Simulation summary

According to DFT (r2SCAN), RhRu2O6 [C2/m, monoclinic] (without spin polarization) has a volume of 10.2 Å³ per atom.
According to r2SCAN+U, Sr9LaNi5O20 [I4, tetragonal] has a volume of 12.8 Å³ per atom.
At the DFT (r2SCAN) level, Ba2Mn2O5 [I41/amd] shows a volume of 16.3 Å³ per atom.
According to r2SCAN+rVV10, AgGaSn [F-43m, cubic] (without spin polarization) has a volume of 21.9 Å³ per atom.
According to r2SCAN+U, Mn2V3O8 [P6_3, hexagonal] has a volume of 11.1 Å³ per atom.
According to DFT (r2SCAN), ScFe4B [P6/mmm, hexagonal] has a volume of 12.3 Å³ per atom.
At the r2SCAN+U level, LiV2O4 [Fd-3m] shows a volume of 10.0 Å³ per atom. In the lab, it shows a volume of 10.00 Å³/atom (295 K, diffraction).
At the r2SCAN+rVV10 level, MgBeSe2 [I-42d, tetragonal] shows a volume of 21.1 Å³ per atom.
According to DFT (r2SCAN), Sr2MgIrO6 [I4/m, tetragonal] has a volume of 12.2 Å³ per atom.
At the rev-vdW-DF2 level, YSe2S [Cmcm, orthorhombic] shows a volume of 21.9 Å³ per atom.
According to r2SCAN+rVV10, Mg4(BN2)(CN2)2F [P21/m] has a volume of 11.8 Å³ per atom.
At the DFT (r2SCAN) level, SrZn2AsP [P2/m, monoclinic] shows a volume of 21.4 Å³ per atom.
At the DFT (r2SCAN) level, Mn2Cu [I4/mmm] shows a volume of 13.4 Å³ per atom.
According to r2SCAN+U, Li2Zn6FeGaO8(CO3)2 [Pc] has a volume of 11.1 Å³ per atom.
According to r2SCAN+rVV10, CuSbTeSe [P3m1, trigonal] has a volume of 25.7 Å³ per atom.
According to DFT (r2SCAN), CsCl-type VFe has a volume of 12.6 Å³ per atom. As measured, it has a volume of 12.32 Å³/atom (diffraction).
According to DFT (r2SCAN), Al4GeC2 [P-3m1, trigonal] has a volume of 15.2 Å³ per atom.
According to DFT (r2SCAN), SrIrO4 [Pbcn, orthorhombic] has a volume of 15.1 Å³ per atom.
At the r2SCAN+rVV10 level, AuTaSe [P4/nmm] shows a volume of 18.9 Å³ per atom.
According to r2SCAN+U, Li24Ni9Ge2O25 [P-31m, trigonal] has a volume of 9.5 Å³ per atom.
At the r2SCAN+rVV10 level, GeIrF8 [Pc] shows a volume of 11.9 Å³ per atom.
According to DFT (r2SCAN), CuW2O6 [P-1, triclinic] has a volume of 13.1 Å³ per atom.
According to r2SCAN+rVV10, Nb2N3 [P-4m2, tetragonal] has a volume of 10.2 Å³ per atom.
According to DFT (r2SCAN), CaHf5Pd [P2_1/m, monoclinic] has a volume of 22.8 Å³ per atom.